Task: estimate the DFT-r2SCAN result for AuPdLa2 (space group No. 26).
Answer: E_f -0.87 eV/atom

Task: estimate the r²SCAN+rVV10 result for InSeI (space group No. 156).
Answer: E_f -0.65 eV/atom

Q: What does r²SCAN+rVV10 give for SrBaNBr (space group No. 160)?
A: The E_f is -1.53 eV/atom.

Task: estimate the DFT-r2SCAN result for chiolite (Al3Na5F14).
Answer: E_f -3.52 eV/atom
Experiment gives it a formation enthalpy of -3.57 eV/atom (298 K, thermochemical tables).

Q: What does DFT-r2SCAN give for Sn2GaHf6 (space group No. 189)?
A: The E_f is -0.44 eV/atom.

Task: estimate the DFT-r2SCAN result for MgPdIn (space group I4mm).
Answer: E_f -0.53 eV/atom

Task: estimate the DFT-r2SCAN result for Tc8N (space group No. 164).
Answer: E_f -0.08 eV/atom

Task: estimate the DFT-r2SCAN result for Na2AgMgF6 (space group P21/c).
Answer: E_f -2.72 eV/atom

Task: estimate the r²SCAN+rVV10 result for TaK2RbSe4 (space group No. 121).
Answer: E_f -1.30 eV/atom

Task: estimate the DFT-r2SCAN result for Zr3Ta2Ga3 (space group P63/mcm).
Answer: E_f -0.54 eV/atom

Task: estimate the r²SCAN+U result for RuMnLi2O6 (space group No. 5).
Answer: E_f -1.65 eV/atom

Task: estimate the r²SCAN+rVV10 result for LiInSnCl4 (space group P21/m).
Answer: E_f -1.36 eV/atom

Task: estimate the r²SCAN+rVV10 result for EuSrPBr (space group No. 160).
Answer: E_f -1.82 eV/atom

Task: estimate the DFT-r2SCAN result for La2InGa2 (space group Cmmm).
Answer: E_f -0.73 eV/atom

Task: estimate the r²SCAN+rVV10 result for Fe2Rb4S5 (space group No. 2).
Answer: E_f -1.14 eV/atom

Q: What does r²SCAN+rVV10 give for C5H12ClN (space group P21/c)?
A: The E_f is -0.26 eV/atom.